TiHfSSe3 [P3m1], at 0.5 GPa
functional: rVV10
D(E) averaged from about 0.2 eV below to about 0.2 eV above EF: 0.175 states/eV per atom

MnRu₂Sb [Fm3̄m]
functional: DFT-LDA
D(E) averaged from about 0.2 eV below to about 0.2 eV above EF: 0.655 states/eV per atom
average Fermi velocity: 2.716 10⁵ m/s
degree of spin polarisation around EF: 96.29 %
largest on-site spin moment: 3.289 μ_B
experiment: ordered moment 4.4 μB (for Mn, neutron diffraction)

ZrZn [Pnma]
functional: LDA (VWN)
D(E) averaged from about 0.2 eV below to about 0.2 eV above EF: 0.667 states/eV per atom

W₂V₂Si₃Ge [Pm]
functional: r2SCAN meta-GGA
D(E) averaged from about 0.2 eV below to about 0.2 eV above EF: 0.560 states/eV per atom

Zr₃Si₅ [P6̄2m]
functional: r2SCAN meta-GGA
D(E) averaged from about 0.2 eV below to about 0.2 eV above EF: 0.518 states/eV per atom

HfPdAgCd [F4̄3m]
functional: PBEsol+SOC
D(E) averaged from about 0.2 eV below to about 0.2 eV above EF: 0.612 states/eV per atom
average Fermi velocity: 4.600 10⁵ m/s

InAl2NSb2 [Cm]
functional: HISS
D(E) averaged from about 0.2 eV below to about 0.2 eV above EF: 0.210 states/eV per atom

Ta₃Pt₄Cu [Pmmm], on the lattice of Ta3Ru4Cu
functional: HSE06 hybrid DFT
D(E) averaged from about 0.2 eV below to about 0.2 eV above EF: 0.514 states/eV per atom

Ta5Pb [Cmmm]
functional: r2SCAN+SOC
D(E) averaged from about 0.2 eV below to about 0.2 eV above EF: 0.664 states/eV per atom

ordered Sn₀.₅Ge₀.₂₅Si₀.₂₅ [Fmm2]
functional: TASK
D(E) averaged from about 0.2 eV below to about 0.2 eV above EF: 0.019 states/eV per atom

La₂Rh [Fm3̄m]
functional: GGA-PBEsol
D(E) averaged from about 0.2 eV below to about 0.2 eV above EF: 1.041 states/eV per atom
average Fermi velocity: 4.219 10⁵ m/s
C11: 109.6 GPa
C12: 37.89 GPa
C44: -6.05 GPa

MgRuGa [Pmmm], +2.4% biaxial strain in the (100) plane
functional: HISS
D(E) averaged from about 0.2 eV below to about 0.2 eV above EF: 0.342 states/eV per atom
average Fermi velocity: 7.116 10⁵ m/s
strain-induced change in total energy: 11.85 meV/atom
mean in-plane stress (negative in compression): 4.198 GPa

La2PdCuGe2 [P-6m2], at 6 GPa
functional: rev-vdW-DF2
D(E) averaged from about 0.2 eV below to about 0.2 eV above EF: 0.720 states/eV per atom

Fe₂Co [Cmmm]
functional: r2SCAN meta-GGA
D(E) averaged from about 0.2 eV below to about 0.2 eV above EF: 0.343 states/eV per atom
degree of spin polarisation around EF: -23.65 %
largest on-site spin moment: 2.949 μ_B

ZrGa₂ [P6/mmm]
functional: DFT-LDA
D(E) averaged from about 0.2 eV below to about 0.2 eV above EF: 0.173 states/eV per atom
average Fermi velocity: 4.718 10⁵ m/s

Ti₂RuSi₂ [Immm], +0.8% biaxial strain in the (001) plane
functional: TM
D(E) averaged from about 0.2 eV below to about 0.2 eV above EF: 0.680 states/eV per atom
strain-induced change in total energy: 2.464 meV/atom
mean in-plane stress (negative in compression): 3.584 GPa